Calculated properties

According to r²SCAN, Rb₂GeF₄ in Cmcm has a volume per atom of 21.3 Å³ per atom. According to r2SCAN+rVV10, C₉H₉NO₃ in P1̄ has a volume per atom of 9.2 Å³ per atom. As measured, it has a volume of 9.22 Å³/atom (100 K, diffraction). At the r²SCAN level, SnScCuS₄ in Imma shows a magnitude of the Sc quadrupole coupling constant of 6.54 MHz, a highest nuclear quadrupole resonance frequency of scandium of 1.35 MHz, an EFG V_zz (Sn) of -2.49 ×10²¹ V/m² and a Sn-site field-gradient asymmetry parameter of 0.40. According to r²SCAN, Zn₅Ti₃ in I4/mmm has a real permittivity ε′ at 633 nm of 0.39 and an imaginary part of the relative permittivity at 633 nm of 22.